Relaxed structures from a DFT study of Pt on La's site in La2O3 (Ia-3)

They can include metastable forms and reference structures, such as a clean host or a free molecule. Learned potentials proposed many of the starting structures, and made any amorphous part.

A periodic cell (La31O48Pt, charge +1), relaxed in r2SCAN with forces of up to 0.17 eV/Å left:
80
Lattice="0 0 -11.3787 0 11.3787 0 11.3787 0 0" pbc="T T T"
La 8.599 2.423 -11.342
La 2.817 3.144 -11.33
O 9.993 10.046 -10.487
O 4.15 1.472 -10.215
O 7.314 4.207 -10.223
O 1.583 7.22 -10.238
O 10.484 1.384 -10.051
O 1.33 10.486 -10
O 1.164 4.154 -9.908
O 6.87 7.301 -9.94
O 4.435 9.803 -9.936
O 7.217 1.143 -9.799
O 4.22 4.512 -9.794
O 9.935 6.941 -9.804
La 0.038 8.602 -8.956
La 5.724 2.851 -8.863
La 3.14 0.053 -8.559
La 8.953 11.339 -8.606
La 2.518 5.726 -8.53
La 8.218 5.708 -8.547
La 0.051 2.819 -8.236
La 5.67 8.545 -8.222
O 9.938 4.508 -7.305
O 4.221 6.867 -7.265
O 7.171 10.221 -7.316
O 1.469 1.165 -7.227
O 4.511 1.588 -7.16
O 6.867 4.116 -7.161
O 1.156 7.311 -7.175
O 10.232 9.796 -7.22
O 9.799 1.443 -6.944
O 1.587 4.22 -6.868
O 7.261 7.156 -6.87
O 4.076 9.938 -6.872
La 0 0 -5.693
La 5.69 0.002 -5.693
La 2.85 2.516 -5.654
La 8.543 3.16 -5.713
La 5.687 5.687 -5.689
La 11.377 5.689 -5.691
La 2.832 8.218 -5.675
La 8.523 8.859 -5.727
O 7.306 1.438 -4.511
O 4.112 4.218 -4.511
O 9.79 7.158 -4.516
O 1.577 9.935 -4.438
O 1.14 1.583 -4.162
O 10.218 4.065 -4.21
O 4.507 7.264 -4.223
O 6.864 9.791 -4.223
O 9.906 10.213 -4.157
O 4.209 1.157 -4.069
O 7.159 4.51 -4.119
O 1.44 6.87 -4.079
La 5.711 2.831 -3.163
La 11.324 8.557 -3.145
La 8.86 5.655 -2.853
La 2.425 0.044 -2.78
La 3.16 5.67 -2.835
La 8.233 11.322 -2.819
La 5.652 8.525 -2.519
La 11.338 2.78 -2.428
O 1.442 4.438 -1.58
O 7.156 6.864 -1.589
O 4.16 10.237 -1.588
O 10.212 7.225 -1.473
O 10.047 0.894 -1.387
O 6.941 1.575 -1.447
O 4.507 4.074 -1.444
O 0.894 9.997 -1.335
O 4.063 7.171 -1.159
O 7.222 9.906 -1.166
O 9.793 4.16 -1.144
O 1.38 1.331 -0.895
La 8.557 8.236 -0.056
La 5.687 0 -0.004
La -0.001 5.689 -0.004
La 5.688 5.688 -0.004
La 2.779 8.955 -0.045
Pt 11.374 11.377 -0.003

A periodic cell (La31O48Pt, charge +3, atomic moments summing to 1.8 μB), relaxed in r2SCAN with forces of up to 0.24 eV/Å left:
80
Lattice="0 0 -11.3787 0 11.3787 0 11.3787 0 0" pbc="T T T"
La 5.693 0.001 -11.376
La 8.554 2.463 -11.337
La 2.85 3.177 -11.304
O 10.046 10.096 -10.58
O 4.152 1.472 -10.221
O 7.327 4.191 -10.228
O 1.584 7.237 -10.229
O 10.571 1.33 -10.099
O 1.276 10.585 -10.055
O 4.398 9.796 -9.955
O 1.162 4.157 -9.907
O 6.867 7.289 -9.947
O 7.237 1.15 -9.794
O 4.219 4.514 -9.797
O 9.943 6.966 -9.794
La 5.721 2.855 -8.853
La 0.04 8.557 -8.918
La 8.91 11.328 -8.557
La 3.175 0.076 -8.531
La 2.529 5.723 -8.521
La 8.223 5.717 -8.533
La 0.075 2.85 -8.206
La 5.66 8.553 -8.244
O 9.942 4.509 -7.296
O 4.216 6.884 -7.266
O 7.181 10.234 -7.32
O 1.471 1.158 -7.225
O 4.511 1.579 -7.163
O 6.877 4.115 -7.166
O 1.145 7.325 -7.19
O 10.232 9.796 -7.237
O 9.789 1.435 -6.973
O 1.581 4.219 -6.866
O 7.25 7.169 -6.882
O 4.076 9.942 -6.873
La 11.375 0 -5.69
La 2.856 2.529 -5.657
La 8.539 3.156 -5.713
La 5.686 5.687 -5.697
La 11.377 5.693 -5.692
La 2.839 8.221 -5.664
La 8.522 8.848 -5.732
La 5.683 11.374 -5.689
O 7.293 1.435 -4.515
O 4.115 4.217 -4.506
O 9.79 7.157 -4.512
O 1.585 9.942 -4.413
O 10.235 4.057 -4.193
O 4.504 7.258 -4.22
O 6.869 9.795 -4.22
O 9.906 10.215 -4.156
O 4.195 1.152 -4.057
O 1.149 1.582 -4.143
O 7.163 4.507 -4.128
O 1.435 6.865 -4.086
La 5.717 2.85 -3.16
La 11.305 8.524 -3.177
La 8.845 5.648 -2.853
La 8.203 11.304 -2.855
La 2.468 0.041 -2.825
La 3.156 5.668 -2.843
La 11.331 2.82 -2.466
La 5.651 8.522 -2.532
O 1.434 4.407 -1.591
O 7.157 6.867 -1.584
O 4.145 10.232 -1.582
O 10.214 7.221 -1.475
O 6.968 1.585 -1.441
O 4.506 4.082 -1.441
O 10.1 0.792 -1.33
O 0.803 10.047 -1.286
O 7.224 9.906 -1.164
O 9.798 4.14 -1.146
O 4.058 7.185 -1.146
O 1.329 1.281 -0.804
La 8.527 8.202 -0.075
La 2.815 8.91 -0.056
La 0.003 5.691 -0.002
La 5.691 5.681 -0.005
Pt 11.377 11.377 -0.003

A periodic cell (La31O48Pt, charge -1), relaxed in r2SCAN with forces of up to 0.15 eV/Å left:
80
Lattice="0 0 -11.3787 0 11.3787 0 11.3787 0 0" pbc="T T T"
La 2.803 3.113 -11.35
La 8.526 2.512 -11.34
O 9.94 10.138 -10.396
O 4.102 1.472 -10.21
O 7.231 4.247 -10.218
O 1.58 7.175 -10.239
O 1.381 10.399 -10.07
O 1.169 4.136 -9.915
O 6.89 7.308 -9.94
O 4.521 9.823 -9.899
O 7.081 1.125 -9.788
O 4.19 4.504 -9.812
O 9.935 6.94 -9.81
O 9.778 2.09 -9.543
La 0.03 8.652 -8.993
La 5.679 2.844 -8.857
La 3.127 0.024 -8.592
La 8.923 0.098 -8.598
La 2.506 5.718 -8.537
La 8.226 5.681 -8.548
La 0.007 2.871 -8.187
La 5.7 8.56 -8.223
O 1.474 1.15 -7.255
O 4.242 6.852 -7.299
O 7.176 10.244 -7.296
O 4.497 1.582 -7.157
O 6.851 4.113 -7.16
O 9.921 4.567 -7.239
O 1.156 7.328 -7.206
O 10.23 9.813 -7.246
O 7.283 7.152 -6.876
O 4.097 9.922 -6.884
O 9.806 1.448 -6.757
O 1.629 4.256 -6.827
La 8.544 3.161 -5.681
La 0.004 5.683 -5.699
La 5.693 5.684 -5.697
La 2.836 8.203 -5.715
La 8.551 8.881 -5.744
La 0.002 11.372 -5.699
La 5.691 11.374 -5.7
La 2.83 2.486 -5.645
O 9.757 7.109 -4.568
O 1.575 9.919 -4.646
O 7.283 1.445 -4.511
O 4.103 4.215 -4.517
O 10.224 4.042 -4.189
O 1.462 6.794 -4.159
O 4.53 7.254 -4.233
O 6.883 9.79 -4.237
O 4.208 1.119 -4.097
O 1.151 1.55 -4.149
O 7.142 4.516 -4.094
O 9.908 10.219 -4.138
La 5.683 2.808 -3.168
La 0 8.495 -3.211
La 8.875 5.653 -2.851
La 3.159 5.686 -2.843
La 2.463 11.263 -2.799
La 8.257 11.347 -2.801
La 5.706 8.525 -2.537
La 11.352 2.713 -2.401
O 1.624 9.256 -1.864
O 1.447 4.426 -1.583
O 7.192 6.865 -1.576
O 4.308 10.248 -1.601
O 6.864 1.546 -1.492
O 4.498 4.063 -1.451
O 10.22 7.235 -1.479
O 10.005 0.965 -1.326
O 9.805 4.194 -1.155
O 4.16 7.12 -1.17
O 7.281 9.899 -1.18
O 1.447 1.224 -1.003
La 2.859 8.854 -0.054
La 0.003 5.684 -0.007
La 5.693 5.683 -0.004
La 8.584 8.256 -0.045
Pt 0.004 11.367 -0.013
La 5.692 11.376 -0.004

A periodic cell (La31O48Pt, charge -3), relaxed in r2SCAN with forces of up to 0.20 eV/Å left:
80
Lattice="0 0 -11.3787 0 11.3787 0 11.3787 0 0" pbc="T T T"
La 5.705 -0.001 -11.37
La 11.371 5.672 -11.367
La 8.534 8.191 -11.363
La 2.792 3.165 -11.307
La 2.811 8.87 -11.322
Pt 0.293 1.449 -11.131
O 4.144 1.483 -10.207
O 7.297 4.188 -10.243
O 1.567 7.122 -10.25
O 6.826 7.215 -9.912
O 9.491 9.685 -9.936
O 4.626 9.817 -9.895
O 7.165 1.154 -9.797
O 10.117 1.642 -9.826
O 1.208 4.261 -9.806
O 4.251 4.53 -9.76
O 9.895 6.739 -9.812
O 1.656 9.918 -9.478
La 5.714 2.821 -8.877
La 11.337 8.551 -8.874
La 3.128 0 -8.566
La 8.212 5.644 -8.546
La 2.524 5.734 -8.53
La 8.879 11.364 -8.547
La 0.065 2.826 -8.238
La 5.726 8.547 -8.211
O 9.924 4.51 -7.274
O 4.264 6.868 -7.259
O 7.156 10.228 -7.252
O 1.483 1.173 -7.225
O 1.145 7.26 -7.151
O 4.547 1.606 -7.133
O 6.862 4.084 -7.138
O 10.245 9.8 -7.086
O 4.117 9.911 -6.853
O 9.821 1.48 -6.806
O 1.624 4.228 -6.825
O 7.295 7.133 -6.847
La 11.373 0.009 -5.664
La 2.85 2.496 -5.664
La 8.559 3.155 -5.663
La 0.005 5.677 -5.706
La 5.698 5.684 -5.683
La 2.837 8.208 -5.718
La 8.546 8.86 -5.69
La 5.662 11.365 -5.697
O 7.227 1.452 -4.573
O 9.783 7.134 -4.566
O 1.578 9.903 -4.602
O 4.099 4.235 -4.518
O 6.816 9.745 -4.254
O 1.178 1.57 -4.219
O 10.237 4.132 -4.239
O 4.526 7.277 -4.226
O 4.216 1.129 -4.092
O 7.141 4.517 -4.101
O 1.469 6.821 -4.135
O 9.899 10.201 -4.101
La 5.661 2.825 -3.168
La 0.014 8.517 -3.164
La 8.858 5.696 -2.857
La 8.179 11.368 -2.871
La 3.172 5.712 -2.814
La 2.491 11.294 -2.797
La 0.021 2.833 -2.504
La 5.679 8.529 -2.492
O 9.64 1.486 -2.032
O 1.441 9.461 -1.659
O 1.492 4.582 -1.56
O 7.124 6.819 -1.609
O 4.282 10.234 -1.574
O 6.771 1.577 -1.468
O 4.519 4.1 -1.47
O 10.21 7.274 -1.479
O 1.737 1.438 -1.226
O 9.733 4.309 -1.172
O 7.275 9.889 -1.163
O 4.129 7.138 -1.116
La 8.595 2.479 -0.096
La 5.696 5.644 -0.007

A periodic cell (La31O48Pt, charge -2, atomic moments summing to 1 μB), relaxed in r2SCAN with forces of up to 0.13 eV/Å left:
80
Lattice="0 0 -11.3787 0 11.3787 0 11.3787 0 0" pbc="T T T"
La 8.532 8.204 -11.362
La 5.705 11.362 -11.368
La 2.843 3.193 -11.298
La 2.81 8.875 -11.329
Pt 0.341 1.25 -11.084
O 4.15 1.489 -10.215
O 7.29 4.195 -10.248
O 1.577 7.113 -10.246
O 9.511 9.712 -9.951
O 10.199 1.625 -9.905
O 6.831 7.228 -9.91
O 4.618 9.822 -9.896
O 7.188 1.174 -9.81
O 1.191 4.206 -9.839
O 4.247 4.526 -9.775
O 9.907 6.753 -9.819
O 1.653 9.938 -9.498
La 5.718 2.823 -8.863
La 11.343 8.562 -8.877
La 3.134 0.007 -8.561
La 8.217 5.661 -8.553
La 2.514 5.721 -8.534
La 8.867 11.351 -8.542
La 0.074 2.847 -8.188
La 5.716 8.547 -8.213
O 9.926 4.511 -7.275
O 4.249 6.863 -7.269
O 7.161 10.234 -7.265
O 1.481 1.18 -7.214
O 1.148 7.258 -7.153
O 4.549 1.609 -7.127
O 6.865 4.095 -7.142
O 10.242 9.807 -7.088
O 7.29 7.137 -6.852
O 4.116 9.913 -6.853
O 9.827 1.488 -6.839
O 1.602 4.228 -6.825
La 11.369 0.006 -5.665
La 2.852 2.499 -5.66
La 8.548 3.155 -5.674
La 5.69 5.691 -5.685
La 11.369 5.702 -5.702
La 2.837 8.21 -5.717
La 8.544 8.86 -5.69
La 5.666 11.362 -5.693
O 7.23 1.457 -4.573
O 1.591 9.918 -4.592
O 4.1 4.233 -4.512
O 9.768 7.135 -4.548
O 6.822 9.745 -4.253
O 1.179 1.573 -4.191
O 10.234 4.125 -4.238
O 4.519 7.276 -4.224
O 4.212 1.132 -4.089
O 7.145 4.52 -4.106
O 1.461 6.82 -4.128
O 9.903 10.203 -4.098
La 5.667 2.83 -3.173
La 0.012 8.519 -3.16
La 8.182 11.371 -2.879
La 3.165 5.708 -2.819
La 8.856 5.696 -2.843
La 2.492 11.279 -2.815
La 11.354 2.851 -2.542
La 5.674 8.537 -2.492
O 9.649 1.477 -1.992
O 1.423 9.495 -1.652
O 1.492 4.516 -1.558
O 7.128 6.831 -1.614
O 4.274 10.246 -1.578
O 6.77 1.585 -1.46
O 4.52 4.099 -1.457
O 10.208 7.276 -1.477
O 9.762 4.285 -1.156
O 7.281 9.9 -1.172
O 1.671 1.388 -1.134
O 4.12 7.139 -1.127
La 8.537 2.494 -0.114
La 0.001 5.691 -0.001
La 5.704 5.677 -0.011

A periodic cell (La31O48Pt, atomic moments summing to 0.9 μB), relaxed in r2SCAN:
80
Lattice="0 0 -11.3787 0 11.3787 0 11.3787 0 0" pbc="T T T"
Pt 11.346 0.055 -11.328
La 8.55 2.476 -11.336
La 2.816 3.139 -11.336
O 9.942 10.1 -10.417
O 4.128 1.477 -10.219
O 7.278 4.238 -10.213
O 1.576 7.198 -10.239
O 1.333 10.461 -10.024
O 10.2 1.661 -9.861
O 1.162 4.148 -9.919
O 6.868 7.305 -9.947
O 4.486 9.832 -9.915
O 7.154 1.162 -9.784
O 4.209 4.523 -9.811
O 9.928 6.946 -9.82
La 0.027 8.622 -8.971
La 5.692 2.859 -8.86
La 3.138 0.046 -8.574
La 8.919 0.023 -8.577
La 2.505 5.718 -8.538
La 8.212 5.717 -8.547
La 0.025 2.844 -8.214
La 5.676 8.557 -8.226
O 9.921 4.531 -7.292
O 4.225 6.859 -7.286
O 7.157 10.225 -7.294
O 1.466 1.163 -7.24
O 4.509 1.587 -7.16
O 6.855 4.123 -7.161
O 1.152 7.313 -7.193
O 10.227 9.802 -7.227
O 9.797 1.46 -6.867
O 7.26 7.161 -6.873
O 4.087 9.931 -6.88
O 1.604 4.238 -6.847
La 2.84 2.498 -5.654
La 8.537 3.163 -5.697
La 5.686 5.689 -5.697
La 11.375 5.682 -5.705
La 2.834 8.21 -5.706
La 8.535 8.868 -5.729
La 5.684 11.377 -5.691
La 11.376 11.375 -5.693
O 9.762 7.116 -4.562
O 1.572 9.922 -4.574
O 7.292 1.443 -4.516
O 4.111 4.216 -4.519
O 1.141 1.562 -4.152
O 10.218 4.053 -4.209
O 4.52 7.259 -4.23
O 6.868 9.789 -4.23
O 4.216 1.145 -4.094
O 7.146 4.515 -4.113
O 1.457 6.822 -4.13
O 9.909 10.215 -4.141
La 5.698 2.819 -3.17
La 11.37 8.509 -3.199
La 8.868 5.652 -2.859
La 3.165 5.669 -2.847
La 2.44 11.322 -2.8
La 8.239 11.334 -2.819
La 5.683 8.529 -2.529
La 11.347 2.756 -2.418
O 1.329 9.56 -1.652
O 1.448 4.438 -1.579
O 7.169 6.859 -1.592
O 4.249 10.243 -1.595
O 6.902 1.563 -1.469
O 4.509 4.072 -1.452
O 10.209 7.231 -1.485
O 10.007 0.954 -1.353
O 4.112 7.141 -1.173
O 7.258 9.906 -1.175
O 9.798 4.18 -1.15
O 1.396 1.283 -0.936
La 8.559 8.24 -0.06
La 2.83 8.892 -0.063
La 5.692 5.688 -0.011
La 11.377 5.695 -0.012
La 5.69 11.377 -0.004

A periodic cell (La31O48Pt, charge +2, atomic moments summing to 0.9 μB), relaxed in r2SCAN with forces of up to 0.12 eV/Å left:
80
Lattice="0 0 -11.3787 0 11.3787 0 11.3787 0 0" pbc="T T T"
La 8.571 2.447 -11.33
La 2.839 3.165 -11.32
O 10.036 10.089 -10.579
O 4.141 1.469 -10.226
O 7.312 4.204 -10.222
O 1.582 7.23 -10.245
O 10.487 1.374 -10.06
O 1.297 10.548 -10.05
O 1.168 4.159 -9.913
O 6.87 7.296 -9.947
O 4.418 9.802 -9.946
O 7.214 1.145 -9.796
O 4.214 4.512 -9.804
O 9.944 6.967 -9.803
La 0.051 8.592 -8.955
La 5.716 2.851 -8.861
La 8.932 11.352 -8.578
La 3.159 0.064 -8.546
La 2.518 5.728 -8.53
La 8.225 5.712 -8.544
La 0.058 2.827 -8.238
La 5.668 8.546 -8.23
O 9.94 4.506 -7.304
O 4.218 6.873 -7.27
O 7.174 10.224 -7.323
O 1.47 1.163 -7.231
O 4.504 1.58 -7.169
O 6.87 4.114 -7.17
O 1.14 7.327 -7.199
O 10.235 9.798 -7.247
O 9.792 1.441 -6.952
O 1.585 4.221 -6.873
O 7.259 7.16 -6.88
O 4.073 9.938 -6.877
La 0.001 -0.001 -5.698
La 2.847 2.519 -5.657
La 8.541 3.159 -5.717
La 5.689 5.686 -5.697
La 11.377 5.689 -5.698
La 2.833 8.215 -5.679
La 8.526 8.855 -5.737
La 5.689 11.374 -5.7
O 7.301 1.434 -4.518
O 4.117 4.212 -4.517
O 9.79 7.153 -4.525
O 1.583 9.933 -4.445
O 10.236 4.047 -4.197
O 4.506 7.26 -4.23
O 6.871 9.795 -4.223
O 9.909 10.212 -4.167
O 4.208 1.15 -4.076
O 1.145 1.574 -4.144
O 7.161 4.502 -4.125
O 1.436 6.868 -4.092
La 5.71 2.832 -3.163
La 11.319 8.547 -3.156
La 3.155 5.663 -2.855
La 8.859 5.651 -2.865
La 2.45 0.016 -2.818
La 8.222 11.309 -2.848
La 5.66 8.516 -2.535
La 11.327 2.784 -2.441
O 1.436 4.406 -1.594
O 7.163 6.861 -1.588
O 4.168 10.228 -1.598
O 6.961 1.573 -1.451
O 10.21 7.214 -1.479
O 4.507 4.08 -1.448
O 10.082 0.825 -1.346
O 0.89 10.002 -1.334
O 9.793 4.144 -1.153
O 4.064 7.168 -1.172
O 7.232 9.905 -1.168
O 1.343 1.284 -0.818
La 8.54 8.211 -0.075
La 2.806 8.926 -0.068
Pt 0 0 -0.005
La 5.688 0 -0.006
La 0 5.684 -0.01
La 5.689 5.687 -0.007

A periodic cell (La31O48Pt, charge +5, atomic moments summing to 1.8 μB), relaxed in r2SCAN with forces of up to 0.29 eV/Å left:
80
Lattice="0 0 -11.3787 0 11.3787 0 11.3787 0 0" pbc="T T T"
Pt 11.147 0.238 -11.366
La 3.094 8.692 -11.365
La 2.872 3.195 -11.307
O 9.96 10.314 -10.602
O 1.24 10.399 -10.536
O 4.125 1.46 -10.229
O 7.284 4.237 -10.187
O 1.619 7.205 -10.203
O 10.387 1.559 -10.146
O 6.856 7.296 -9.951
O 1.167 4.14 -9.912
O 4.475 9.781 -9.896
O 7.194 1.184 -9.796
O 4.21 4.511 -9.828
O 9.944 6.987 -9.783
La 0.041 8.468 -8.883
La 5.704 2.866 -8.835
La 8.849 0.014 -8.512
La 3.247 0.077 -8.496
La 2.547 5.691 -8.511
La 8.225 5.718 -8.515
La 0.064 2.872 -8.197
La 5.7 8.518 -8.19
O 1.458 1.093 -7.299
O 9.947 4.51 -7.299
O 4.219 6.873 -7.26
O 10.255 9.82 -7.281
O 7.199 10.254 -7.307
O 4.497 1.541 -7.175
O 6.872 4.11 -7.159
O 1.143 7.316 -7.191
O 9.803 1.44 -6.939
O 1.579 4.19 -6.863
O 7.285 7.167 -6.851
O 4.09 9.939 -6.857
La 2.842 2.509 -5.669
La 8.53 3.155 -5.713
La 0.009 5.68 -5.709
La 5.69 5.677 -5.695
La 2.864 8.216 -5.655
La 8.563 8.861 -5.74
La 0.009 11.375 -5.681
La 5.7 11.361 -5.682
O 7.293 1.43 -4.527
O 4.106 4.183 -4.535
O 9.848 7.186 -4.512
O 1.619 9.927 -4.309
O 10.237 4.07 -4.216
O 4.507 7.244 -4.231
O 6.894 9.786 -4.237
O 4.193 1.11 -4.056
O 1.173 1.567 -4.131
O 7.167 4.515 -4.115
O 1.438 6.849 -4.102
O 9.943 10.205 -4.129
La 5.718 2.842 -3.179
La 11.308 8.449 -3.211
La 3.163 5.623 -2.878
La 8.848 5.673 -2.87
La 8.191 11.316 -2.876
La 2.563 0.042 -2.848
La 5.69 8.506 -2.579
La 11.3 2.878 -2.519
O 1.433 4.404 -1.595
O 7.197 6.881 -1.583
O 4.15 10.161 -1.573
O 6.892 1.565 -1.47
O 4.51 4.051 -1.453
O 10.238 7.268 -1.461
O 9.947 0.999 -1.337
O 9.776 4.206 -1.176
O 4.149 7.089 -1.194
O 7.246 9.905 -1.175
O 1.17 1.286 -0.772
O 0.937 9.993 -0.576
La 8.495 8.192 -0.075
La 5.706 0.004 -0.004
La 8.423 2.577 -0.008
La 5.732 5.648 -0.026
La 0.007 5.678 -0.011

A periodic cell (La31O48Pt, charge +5, atomic moments summing to 3.5 μB), relaxed in r2SCAN:
80
Lattice="0 0 -11.3787 0 11.3787 0 11.3787 0 0" pbc="T T T"
La 8.536 2.478 -11.341
La 2.853 3.183 -11.306
O 10.065 10.112 -10.619
O 4.144 1.474 -10.215
O 7.323 4.186 -10.238
O 1.587 7.244 -10.23
O 10.614 1.312 -10.115
O 1.264 10.617 -10.069
O 1.165 4.147 -9.905
O 6.873 7.295 -9.947
O 4.41 9.792 -9.945
O 7.245 1.151 -9.794
O 4.214 4.509 -9.798
O 9.943 6.968 -9.791
La 0.041 8.537 -8.903
La 5.729 2.853 -8.844
La 3.18 0.075 -8.523
La 2.537 5.731 -8.526
La 8.228 5.713 -8.531
La 8.9 11.335 -8.539
La 0.076 2.855 -8.199
La 5.66 8.528 -8.229
O 9.946 4.507 -7.297
O 4.215 6.874 -7.262
O 7.189 10.235 -7.327
O 1.472 1.163 -7.232
O 4.508 1.583 -7.166
O 6.876 4.116 -7.167
O 1.141 7.322 -7.195
O 10.226 9.79 -7.246
O 9.787 1.436 -6.971
O 1.582 4.216 -6.871
O 7.263 7.164 -6.881
O 4.081 9.945 -6.872
La 5.688 0 -5.692
La 2.853 2.536 -5.651
La 8.527 3.153 -5.718
La -0.001 5.688 -5.691
La 5.691 5.689 -5.691
La 2.849 8.226 -5.667
La 8.521 8.844 -5.731
La -0.001 11.377 -5.692
O 7.296 1.432 -4.509
O 4.114 4.215 -4.505
O 9.797 7.166 -4.518
O 1.589 9.942 -4.413
O 10.234 4.054 -4.19
O 4.499 7.261 -4.217
O 6.866 9.797 -4.218
O 9.903 10.217 -4.151
O 4.184 1.141 -4.058
O 1.149 1.585 -4.137
O 7.162 4.501 -4.118
O 1.431 6.871 -4.086
La 5.712 2.848 -3.155
La 11.299 8.525 -3.185
La 3.148 5.662 -2.852
La 8.842 5.654 -2.864
La 8.194 11.298 -2.854
La 2.477 0.039 -2.843
La 11.336 2.843 -2.48
La 5.649 8.524 -2.541
O 1.433 4.411 -1.591
O 7.161 6.865 -1.582
O 4.134 10.227 -1.589
O 10.216 7.229 -1.478
O 6.968 1.589 -1.439
O 4.506 4.084 -1.437
O 10.112 0.762 -1.316
O 0.762 10.065 -1.269
O 9.787 4.137 -1.156
O 7.227 9.903 -1.163
O 4.053 7.192 -1.146
O 1.31 1.266 -0.765
La 8.526 8.196 -0.081
La 5.688 0.003 -0.002
La 5.686 5.689 0
La 11.377 5.687 0
La 2.841 8.902 -0.043
Pt 11.377 11.377 -0.003

A periodic cell (La31O48Pt, charge +4, atomic moments summing to 0.9 μB), relaxed in r2SCAN with forces of up to 0.15 eV/Å left:
80
Lattice="0 0 -11.3787 0 11.3787 0 11.3787 0 0" pbc="T T T"
La 5.687 0.003 -11.377
La 8.534 2.476 -11.331
La 2.853 3.179 -11.307
O 10.06 10.103 -10.604
O 4.146 1.471 -10.216
O 7.327 4.19 -10.237
O 1.583 7.245 -10.238
O 10.597 1.318 -10.109
O 1.265 10.624 -10.074
O 1.159 4.15 -9.908
O 6.87 7.288 -9.948
O 4.405 9.788 -9.946
O 7.239 1.146 -9.796
O 4.215 4.506 -9.801
O 9.945 6.97 -9.79
La 5.728 2.849 -8.853
La 0.043 8.539 -8.908
La 3.187 0.073 -8.518
La 2.529 5.732 -8.534
La 8.231 5.715 -8.532
La 8.905 11.333 -8.549
La 0.074 2.849 -8.198
La 5.666 8.531 -8.231
O 9.947 4.507 -7.293
O 4.213 6.876 -7.263
O 7.191 10.237 -7.33
O 1.472 1.155 -7.231
O 4.501 1.583 -7.162
O 6.877 4.117 -7.169
O 1.137 7.323 -7.195
O 10.233 9.795 -7.246
O 9.786 1.432 -6.972
O 1.58 4.217 -6.878
O 7.261 7.166 -6.877
O 4.089 9.942 -6.868
La 0 -0.001 -5.693
La 5.688 0.002 -5.695
La 8.536 3.152 -5.716
La 0.001 5.69 -5.692
La 5.689 5.687 -5.691
La 2.838 8.224 -5.667
La 8.534 8.847 -5.734
La 2.839 2.531 -5.647
O 7.29 1.433 -4.512
O 4.115 4.211 -4.505
O 9.797 7.16 -4.509
O 1.591 9.946 -4.41
O 10.238 4.056 -4.191
O 4.499 7.261 -4.217
O 6.871 9.799 -4.225
O 9.905 10.223 -4.155
O 4.187 1.141 -4.055
O 1.139 1.583 -4.138
O 7.164 4.499 -4.119
O 1.43 6.87 -4.089
La 11.301 8.526 -3.185
La 5.711 2.845 -3.148
La 8.846 5.648 -2.851
La 8.19 11.296 -2.861
La 2.473 0.048 -2.836
La 3.148 5.666 -2.849
La 11.333 2.844 -2.477
La 5.648 8.53 -2.535
O 1.431 4.412 -1.593
O 7.159 6.871 -1.581
O 4.139 10.233 -1.586
O 10.219 7.224 -1.475
O 6.973 1.586 -1.438
O 4.506 4.09 -1.437
O 10.112 0.755 -1.312
O 0.779 10.06 -1.277
O 7.221 9.907 -1.162
O 9.792 4.135 -1.145
O 4.053 7.19 -1.145
O 1.315 1.277 -0.783
La 8.523 8.2 -0.079
La 2.841 8.901 -0.054
Pt -0.001 0 -0.004
La 0 5.69 -0.001
La 5.688 5.685 -0.003

A periodic cell (La31O48Pt, charge +1), relaxed in r2SCAN with forces of up to 0.17 eV/Å left:
80
Lattice="0 0 -11.3787 0 11.3787 0 11.3787 0 0" pbc="T T T"
La 5.664 0.076 -11.37
La 2.8 3.174 -11.372
La 8.539 8.248 -11.354
La 0.097 0.088 -11.32
La 2.894 8.947 -11.285
O 7.252 4.238 -10.217
O 1.593 7.208 -10.207
O 9.905 9.959 -10.201
O 3.702 1.394 -10.089
O 10.219 1.601 -9.903
O 1.127 4.143 -9.926
O 6.784 7.348 -9.903
O 7.134 1.189 -9.811
O 4.209 4.506 -9.793
O 9.907 6.904 -9.761
O 4.543 10.107 -9.704
O 1.774 10.358 -9.599
La 5.65 2.82 -8.873
La 0.075 8.572 -8.838
Pt 3.289 0.001 -8.537
La 8.871 0.004 -8.537
La 2.509 5.695 -8.537
La 8.2 5.684 -8.537
La 0.072 2.808 -8.234
La 5.644 8.558 -8.198
O 1.776 1.029 -7.479
O 4.542 1.275 -7.368
O 9.909 4.477 -7.305
O 4.213 6.868 -7.278
O 7.134 10.188 -7.266
O 6.778 4.035 -7.166
O 10.212 9.775 -7.168
O 1.12 7.233 -7.145
O 3.688 9.989 -6.989
O 9.908 1.418 -6.866
O 1.599 4.171 -6.871
O 7.255 7.14 -6.864
La 2.891 2.431 -5.782
La 0.102 11.285 -5.755
La 8.532 3.131 -5.726
La 5.674 5.695 -5.685
La 11.368 5.652 -5.682
La 2.798 8.204 -5.711
La 8.536 8.842 -5.685
La 5.672 11.309 -5.707
O 7.238 1.407 -4.584
O 4.096 4.195 -4.57
O 9.803 7.149 -4.516
O 1.585 9.885 -4.446
O 1.197 1.573 -4.347
O 4.228 1.127 -4.175
O 10.178 4.078 -4.248
O 4.517 7.294 -4.227
O 6.849 9.78 -4.214
O 7.148 4.5 -4.125
O 1.438 6.845 -4.1
O 9.948 10.235 -4.147
La 5.667 2.84 -3.206
La 11.372 8.537 -3.134
La 3.172 5.688 -2.853
La 8.836 5.694 -2.85
La 2.525 0.001 -2.843
La 8.22 11.374 -2.841
La 0.006 2.848 -2.56
La 5.677 8.533 -2.487
O 9.952 1.15 -1.553
O 1.439 4.545 -1.592
O 7.149 6.872 -1.561
O 6.854 1.606 -1.478
O 4.519 4.094 -1.468
O 4.23 10.243 -1.523
O 10.183 7.296 -1.445
O 1.199 9.798 -1.346
O 1.582 1.492 -1.243
O 9.8 4.23 -1.185
O 4.091 7.183 -1.13
O 7.237 9.969 -1.105
La 8.545 2.534 -0.003
La 5.668 5.691 -0.002
La 11.361 5.721 -0.005
